PET-OMAD-S (machine-learned potential) predicts that scheelite-type NaO4I (space group I41/a) (-1% (001) biaxial strain) has a cell volume per atom of 14.3 Å3/atom. When unstrained NaO4I (I41/a) is measured, the volume is 14.18 Å³/atom (diffraction).
PET-OMat-S+D3(BJ) (machine-learned potential) predicts that TlGaSSe (space group P63mc) (+1.2% uniaxial deformation along [11-20]) has a cell volume per atom of 25.8 Å3/atom.
PET-OMAD-S+D3(BJ) (machine-learned potential) gives CH3F2NOS (space group P-1) (at a pressure of 2 GPa) a cell volume per atom of 9.7 Å3/atom.
OFR2 predicts that Sr2RuAlO6 (space group Fm-3m) (remark: not the ground state) has a cell volume per atom of 11.4 Å3/atom.
GGA-PBEsol predicts that V8Nb (space group I4/mmm) has a cell volume per atom of 13.5 Å3/atom.
GGA-PBEsol predicts that GaAlSTeSe (space group P1) (71% unlike-species pairs, P1 ordering) has a cell volume per atom of 25.9 Å3/atom.
r2SCAN meta-GGA gives PdNiAuIn (space group Pmmm) a cell volume per atom of 15.6 Å3/atom.
r2SCAN meta-GGA gives YPt2Al (space group P63/mmc) a cell volume per atom of 18.6 Å3/atom.
GGA-PBEsol gives NiSc (space group Pm-3m) a cell volume per atom of 15.2 Å3/atom. As measured, it has a volume of 15.94 Å³/atom (diffraction).
GGA-PBEsol predicts that HgZn3SSe3 (space group Cm) (+2.4% biaxial strain in the (001) plane) has a cell volume per atom of 23.5 Å3/atom.
DFT-LDA predicts that In4Bi3Sb (space group I4mm) has a cell volume per atom of 27.9 Å3/atom.
GGA-PBEsol predicts that triiron tetraselenide (Fe3Se4) (space group Fd-3m) (remark: not the ground state) has a cell volume per atom of 16.8 Å3/atom. Experiment gives Fe3Se4 (C2/m) a volume of 17.70 Å³/atom (diffraction).
r2SCAN meta-GGA gives GeSiC (space group Ima2) (at a pressure of 3 GPa) a cell volume per atom of 13.3 Å3/atom.
DFT-LDA gives HfIrNiSi2 (space group Cccm) a cell volume per atom of 13.9 Å3/atom.
rVV10 predicts that C10H22MgN4O16P4 (space group P-1) (at a pressure of 8 GPa) has a cell volume per atom of 7.7 Å3/atom. Experimentally, C10H22MgN4O16P4 (P-1) at ambient pressure has a volume of 9.42 Å³/atom (294 K, diffraction).
PET-OMat-S (machine-learned potential) gives Zr3Pt4Sb4 (space group I-42m) a cell volume per atom of 23.5 Å3/atom.
HSE06 hybrid DFT predicts that ScBiO4 (space group Cmmm) (+1% (010) biaxial strain) has a cell volume per atom of 13.0 Å3/atom.
PET-OMat-S (machine-learned potential) gives VRu2NbN4 (space group P3m1) a cell volume per atom of 10.2 Å3/atom.
HSE06 hybrid DFT gives MnNbZn6 (space group P4/mmm) a cell volume per atom of 15.1 Å3/atom.
GGA-PBEsol predicts that CaAg2S2 (space group P-3m1) (at a pressure of 20 GPa) has a cell volume per atom of 16.5 Å3/atom.
MS-PBEl predicts that NbRuCoIr (space group F-43m) has a cell volume per atom of 14.3 Å3/atom.
GGA-PBEsol predicts that TiCu3Al8 (space group C222) (at 6 GPa) has a cell volume per atom of 14.7 Å3/atom.
r2SCAN meta-GGA gives CuCoSnSe4 (space group Imma) a cell volume per atom of 20.9 Å3/atom.
vdW-DF3-opt1 gives WPt7 (space group I4/mmm) a cell volume per atom of 15.3 Å3/atom.
GGA-PBEsol predicts that Pt4Si (space group P4/nmm) has a cell volume per atom of 15.1 Å3/atom.
PET-OMat-S (machine-learned potential) gives Mn2SbBi (space group R-3m) a cell volume per atom of 23.0 Å3/atom.
DFT-LDA gives CaScS2 (space group R-3m) a cell volume per atom of 18.7 Å3/atom.
rev-vdW-DF2 predicts that cyclohexasulfur (elemental sulfur) has a cell volume per atom of 22.6 Å3/atom. Experiment gives S (R-3) a volume of 24.10 Å³/atom (diffraction).
non-SCC DFTB+LJ (tight binding) predicts that Chevrel-phase Mo3S4 (remark: doubtful: it relaxed to a cell whose proportions differ from the given one's by over 8%) has a cell volume per atom of 21.6 Å3/atom. When it is measured, the volume is 18.99 Å³/atom (diffraction).
GGA-PBEsol predicts that Ti4O5 (space group I4/m) (+2% uniaxial deformation along [001]) has a cell volume per atom of 9.9 Å3/atom.
r²SCAN+D3(BJ) predicts that C2N2Te3 (space group Pnma) has a cell volume per atom of 25.6 Å3/atom.
MACE-MPA-0 (machine-learned potential) gives Cs2RhCl4IBr (space group I4mm) (remark: doubtful: it relaxed to a cell whose proportions differ from the given one's by over 8%) a cell volume per atom of 36.0 Å3/atom.